DFT results

Q: What does LDA give for Mo2WReS8 (space group #187)?
A: The DOS within ~0.4 eV of E_F is 0.251 states/eV per atom.

Task: estimate the LDA result for Heusler Co2FeGe (space group #225).
Answer: net magnetization 1.3 Bohr magnetons per atom
In the lab, Co2FeGe (Fm-3m) shows a net moment of 1.44 μB/atom.

Task: estimate the GGA-PBEsol result for ZrSi3C2Ge2 (space group #160) (external pressure of 16 GPa).
Answer: cell parameter a 2.957 Å, c-axis length 42.29 Å, ρ 5.361 g cm⁻³, average nearest-neighbor distance 2.063 Å, minimum distance from Si to its nearest neighbors 1.797 Å and longest Si–neighbour distance in the first coordination sphere 2.575 Å

Task: estimate the HSE06@PBE result for Bi3AsSeTe5 (space group #8).
Answer: calculated direct band gap 0.905 eV

Task: estimate the GGA-PBEsol result for Th3P4-type zirconium(IV) nitride (remark: doubtful).
Answer: total (electronic + ionic) dielectric constant 38
Experiment gives Zr3N4 (amorphous) a static permittivity of 36 (film, grown by atomic layer deposition).

Q: What does GGA-PBEsol give for SrC2N2S2 (space group #15)?
A: The minimum distance from C to its nearest neighbors is 1.188 Å and the longest C–neighbour distance in the first coordination sphere is 1.188 Å.

Task: estimate the GGA-PBEsol result for Al5P4As (space group #82) (-3% equibiaxial strain in (001)).
Answer: total (electronic + ionic) dielectric constant 11

Task: estimate the GGA-PBE result for NbV2Si6 (space group C222) (at 6 GPa).
Answer: calculated bandgap 0.0 eV

Task: estimate the GW (G0W0@PBEsol) result for zinc-blende ZnSe (space group F-43m) (+0.5% biaxial strain in the (001) plane).
Answer: calculated bandgap 2.0 eV
Experiment gives unstrained ZnSe (F-43m) a band gap of 2.7 eV (bulk).

Task: estimate the GGA-PBEsol result for SrTiO3 (strontium titanate) (space group #99).
Answer: V/N 12 Å^3/atom
Experiment gives SrTiO3 (Pm-3m) a volume of 11.91 Å³/atom (diffraction).

Task: estimate the GGA-PBEsol result for Mn2OSe (space group P-4m2).
Answer: frequency of the lowest Γ-point optical mode (negative values denote imaginary frequencies) 90.46 1/cm

Q: What does SevenNet-l3i5 (machine-learned potential) give for Cd4TeSeS2 (space group #8)?
A: The frequency of the lowest Γ-point optical mode (negative values denote imaginary frequencies) is 30.86 1/cm.

Q: What does GGA-PBE give for Na2TaNbO6 (space group R3) (remark: doubtful)?
A: The direction-averaged hole mass m_h (harmonic mean) is 2.588 m0.

Task: estimate the SevenNet-l3i5 (machine-learned potential) result for ZrSi7C8 (space group P3m1).
Answer: frequency of the lowest Γ-point optical mode (negative values denote imaginary frequencies) 40.01 1/cm

Q: What does LDA give for SnHf3O8 (space group P3m1) (+1.6% biaxial strain in the (0001) plane)?
A: The electron effective mass is 1.13 m0.

Q: What does LDA give for a two-dimensional structure of CdI2 (cadmium iodide) (strained +3% along both in-plane axes)?
A: The frequency of the lowest Γ-point optical mode (negative values denote imaginary frequencies) is 53.55 1/cm.

Task: estimate the PBE+SOC result for AgW2 (space group #69) (uniaxial strain ∥ [100]: +1.5%).
Answer: DOS within ~0.2 eV of E_F 0.677 states/eV per atom and average band velocity magnitude at E_F 4.837 10⁵ m/s

Q: What does GGA-PBE give for NiCoLa2S6 (space group #148)?
A: The V/N is 19 Å^3/atom.

Q: What does SevenNet-l3i5 (machine-learned potential) give for VTiHfN3 (space group #164) (P-3m1 chemical order, 33% hetero-pairs)?
A: The polycrystalline transverse sound velocity is 3.360 km/s and the Θ_D (elastic) is 521.1 K.

Q: What does AM05 give for L12 lanthanum tristannide (remark: without LO-TO splitting)?
A: The ω_max(Γ) is 154 1/cm.

Task: estimate the LDA result for a sheet of BiInBr6 (+4.8% biaxial strain in its plane).
Answer: IP 7.1 eV

Q: What does GGA-PBE give for TiO2 (titanium dioxide) (space group #152) (uniaxial [0001] strain of +1%, laterally clamped)?
A: The strain energy is 0.524 meV/atom and the uniaxial stress σ (positive in tension) is 1.009 GPa.

Q: What does GGA-PBEsol give for a two-dimensional structure of TiZrTe4 (strained -1.5% along both in-plane axes) (remark: doubtful)?
A: The DOS within ~0.2 eV of E_F is 0.384 states/eV per atom.

Q: What does LAK give for WCoGe (space group P3112)?
A: The V/N is 14 Å^3/atom.